DFT results

Calculations on melilite-type Nd2Be2SiO7 with r²SCAN+rVV10 yield a modulus of elasticity in shear of 91 GPa and a modulus of elasticity in tension of 232 GPa.
Calculations on Mg2 Os1 Y3 in P4/mmm, tetragonal with r²SCAN yield an E_form of -0.17 eV/atom.
Calculations on S1 Ti2 in Pnnm, orthorhombic with PBEsol yield a calculated E_g of 0.00 eV. Experimentally, it has a band gap of 0 eV (metallic, no gap).
With Meep, on r²SCAN, we obtain for Er2 Ir3 Si1 in R-3m, rhombohedral a photomask dense-line image contrast of 97.2 % and a best focus (BF) difference between two pitches on the photomask of 5.6 nm.
Calculations on Bi2 Mg1 O6 Sn1 in R3, rhombohedral with HSEsol yield an E_form of -1.68 eV/atom.
Calculations on delta1-MoN with r²SCAN, Reuss's bound at 300 K yield a bulk modulus in the Reuss approximation at T = 300 K from the r2SCAN meta-GGA of 352.5 GPa. In the lab, MoN (P63mc) shows a bulk modulus of 345 GPa (powder, synchrotron X-ray diffraction in a diamond anvil cell).
Calculations on Cs1 S2 Sb1 in P2_1/c, monoclinic with HSE06 yield a calculated lowest direct bandgap of 2.79 eV and a calculated band gap including spin-orbit coupling of 2.60 eV.
With r²SCAN, we obtain for defect chalcopyrite ZnGa2Te4 in I-4 a high-frequency dielectric constant ε_∞ of 9.07.